[DFT (PBEsol)] Zr4FeCu3 [P4/mmm], (110) surface, 6.8 Å film: computed band gap = 0.00 eV
[HSE06 hybrid DFT] (100) tetragonal Ta4 W1 surface [No. 87], d_slab = 3.6 Å: computed band gap = 0.00 eV
[HISS] (010) orthorhombic copper indium sulfide surface [No. 33], d_slab = 15.5 Å: computed band gap = 2.17 eV [experiment: bulk CuInS2 (chalcopyrite, I-42d): band gap = 1.53 eV]
[DFT-LDA] cobalt diselenide, (001)-oriented slab, ca. 10 Å thick, outermost selenium exchanged for sulfur: computed band gap = 0.00 eV
[HISS] (100) tetragonal Br2 H1 Tl1 surface [No. 140], d_slab = 11.0 Å: computed band gap = 3.89 eV
[DFT (PBEsol)] (110) tetragonal Ag1 Cu3 surface [No. 123], d_slab = 3.8 Å: computed band gap = 0.00 eV
[HSE06 hybrid DFT] monoclinic Co1 Fe1 Ni5 Pd2 [No. 8]: computed band gap = 0.00 eV
[r2SCAN meta-GGA] CdHfF6, (001) film, about 8 Å thick, with H for the outermost F: computed band gap = 3.24 eV
[optB86b-vdW] rhombohedral Cd1 Cl6 Sn1 [No. 148]: computed band gap = 1.95 eV
[HSE06 hybrid DFT] V4Ni3 [P6/mmm]: computed band gap = 0.00 eV
[DFT (PBEsol)] (110) tetragonal Au1 Mg2 Sn1 surface [No. 123], d_slab = 9.2 Å: computed band gap = 0.00 eV
[rVV10] (100) tetragonal Cu2 Rh1 Ti1 surface [No. 139], d_slab = 7.1 Å: computed band gap = 0.00 eV
[r2SCAN meta-GGA] MgSc3In [Cmcm], (010) surface, 10.3 Å film: computed band gap = 0.00 eV
[HSE06 hybrid DFT] (001) triclinic Al8 Ga2 V1 surface [No. 2], d_slab = 20.8 Å: computed band gap = 0.00 eV
[DFT (PBEsol)] (110) tetragonal Rh1 Ru1 Zr4 surface [No. 123], d_slab = 6.9 Å: computed band gap = 0.00 eV
[PBEsol+U] triclinic As3 Fe2 Ge5 P5 Si3 [No. 1]: computed band gap = 0.87 eV
[HSE06 hybrid DFT] Nb2 Ta1, (001)-oriented slab, ca. 10 Å thick, outermost niobium exchanged for hafnium: computed band gap = 0.00 eV
[HSE06 hybrid DFT] RbAgC2 [P4/mmm], (110) surface, 18.9 Å film: computed band gap = 3.57 eV
[HSEsol] YCo2Ge2 [P4/nmm]: computed band gap = 0.00 eV
[SOGGA] (110) tetragonal Mg1 Ti1 Zr2 surface [No. 123], d_slab = 8.5 Å: computed band gap = 0.00 eV
[M08-HX] monoclinic As2 B8 Bi3 P2 Sb1 [No. 6]: computed band gap = 2.64 eV
[DFT-LDA] (100) tetragonal Ag1 Cd2 Ga1 Se4 surface [No. 121], d_slab = 15.0 Å: computed band gap = 0.53 eV [experiment: bulk Ag1 Cd2 Ga1 Se4 (Pmn21): band gap = 1.7 eV (293 K, optical absorption edge)]
[HSE06 hybrid DFT] (10-11) rhombohedral Co6 V7 surface [No. 166], d_slab = 4.0 Å: computed band gap = 0.00 eV
[r2SCAN+D3(BJ)-ATM] monoclinic Al1 In1 S3 [No. 12], 2D sheet, N = 2 layers: computed band gap = 1.98 eV